{"compound": "Hg3S2Te", "space_group": "I-4m2", "method": "PET-OMAD-S (machine-learned potential)", "remark": "without LO-TO splitting", "top zone-centre optical mode [1/cm]": 242}
{"compound": "SiO2 (silicon dioxide)", "space_group": "P3121", "system": "+3.6% biaxial strain in the (0001) plane, other dimensions held", "method": "DFT-LDA", "remark": "without LO-TO splitting", "top zone-centre optical mode [1/cm]": 1157, "experiment": "unstrained SiO2 (P3221): highest zone-centre phonon = 1157 cm⁻¹ (1.5 K, infrared reflectivity fit)"}
{"compound": "rocksalt cesium chloride", "method": "DFT (PBEsol)", "remark": "without LO-TO splitting", "top zone-centre optical mode [1/cm]": 99, "experiment": "CsCl (Pm-3m): highest zone-centre phonon = 101 cm⁻¹ (film, far-infrared transmission)"}
{"compound": "KAgTe", "space_group": "P4/nmm", "system": "+1% uniaxial strain along [100]", "method": "DFT (PBEsol)", "remark": "without LO-TO splitting", "top zone-centre optical mode [1/cm]": 133}
{"compound": "BN (boron nitride)", "system": "sheet, +2.4% biaxial strain in its plane", "method": "PW91", "remark": "without LO-TO splitting", "top zone-centre optical mode [1/cm]": 1217}
{"compound": "galena (PbS)", "space_group": "Fm-3m", "system": "+2.4% shear strain between [001] and [110]", "method": "optB86b-vdW", "remark": "without LO-TO splitting", "top zone-centre optical mode [1/cm]": 88, "experiment": "unstrained PbS (Fm-3m): highest zone-centre phonon = 65 cm⁻¹ (at 300 K)"}
{"compound": "BaAl2TiO6", "space_group": "P4/mmm", "method": "MACE-MPA-0 (machine-learned potential)", "remark": "without LO-TO splitting", "top zone-centre optical mode [1/cm]": 895}
{"compound": "GaAl2AsSb2", "space_group": "P3m1", "system": "-0.75% biaxial strain in the (0001) plane", "method": "DFT (PBE)", "remark": "without LO-TO splitting", "top zone-centre optical mode [1/cm]": 344}
{"compound": "GeSi3", "space_group": "C2", "system": "-4.5% biaxial strain in the (001) plane", "method": "Tersoff (force field)", "remark": "without LO-TO splitting", "top zone-centre optical mode [1/cm]": 605, "experiment": "Si0.75Ge0.25 (diamond-type random alloy, Fd-3m): highest zone-centre phonon = 502 cm⁻¹ (film, 300 K, Raman scattering)"}
{"compound": "hcp rhodium metal", "system": "+2.4% uniaxial strain along [11-20], other dimensions held", "method": "MEAM (force field)", "remark": "without LO-TO splitting", "top zone-centre optical mode [1/cm]": 311}
{"compound": "MgHgSeTe", "space_group": "R3m", "method": "DFT (PBEsol)", "remark": "without LO-TO splitting", "top zone-centre optical mode [1/cm]": 248}
{"compound": "Hf3GeSi2N8", "space_group": "Pm", "method": "PET-MAD-S 1.6 (machine-learned potential)", "remark": "without LO-TO splitting", "top zone-centre optical mode [1/cm]": 981}